Formula; Space group; Theory; E_form [eV per atom]; experimental value
Ta4N5; I4/m, No. 87; r2SCAN+rVV10; -1.34; -
Zr15GeO32; P1, No. 1; r2SCAN; -3.60; -
ZnCaBaP2; Cmc21, No. 36; r2SCAN+rVV10; -1.17; -
IrTiZr; I4mm, No. 107; r2SCAN; -0.67; -
Co12Ce2Ge7; P-6, No. 174; r2SCAN; -0.20; -
CuAlSnSe4; I-4; r2SCAN+rVV10; -0.60; -
rutile TaO2; P42/mnm, No. 136; r2SCAN; -2.81; -
Zr5SiSb2; I4/mcm; r2SCAN+rVV10; -0.89; -
Tc2Mg5; P63/mmc, No. 194; r2SCAN; 0.24; -
Sb2Se; P-3m1, No. 164; r2SCAN+rVV10; -0.14; -
Ta2BaO6; P-31m, No. 162; B3LYP; -3.32; -
AgCdInS3; I-42d; r2SCAN+rVV10; -0.63; -
K6Zn4O8; P-1, No. 2; r2SCAN; -1.38; -
Bi3Se4; R-3m; r2SCAN+rVV10; -0.34; formation enthalpy = -204.5 kJ/mol (powder, 298 K, EMF of concentration cells)
LiHf3Rh4; P4/mmm; r2SCAN; -0.84; -
CdSiAsP; Cc, No. 9; r2SCAN+rVV10; -0.23; -
ordered AgTe1.5S0.5; Cc, No. 9; HSE06; -0.06; -
InS2H; Pmn21, No. 31; r2SCAN+rVV10; -0.54; -
MoW31; Fm-3m, No. 225; r2SCAN; 0.00; -
AlAgP2Se6; C2, No. 5; HSE06+D3; -0.39; -
AlBe2Ru2; P4/mbm, No. 127; r2SCAN; -0.61; -
ScSeBr; Pmmn; rev-vdW-DF2; -1.76; -
RuCaPF; P4/nmm, No. 129; r2SCAN; -2.24; -
Cr3GaC2; P63/mmc; r2SCAN; -0.06; -
Zr2YN3; P-3m1, No. 164; r2SCAN+rVV10; -2.04; -
SnCaTeO6; P312, No. 149; r2SCAN+rVV10; -2.01; -
Sn8Cd3Be4MoP16; I-4, No. 82; r2SCANh; -0.17; -
PbO; P4/nmm, No. 129; r2SCAN+U; -1.32; formation enthalpy = -219.1 kJ/mol (red tetragonal)
TaNi6Al; P63/mmc; revTPSS; -0.43; -
RhAl8Ca3O16; Cm, No. 8; r2SCAN; -3.08; -
Zn3Cu6Si; P21/m, No. 11; r2SCAN; -0.05; -
simple cubic BiBaO3; -; r2SCAN+rVV10; -2.04; -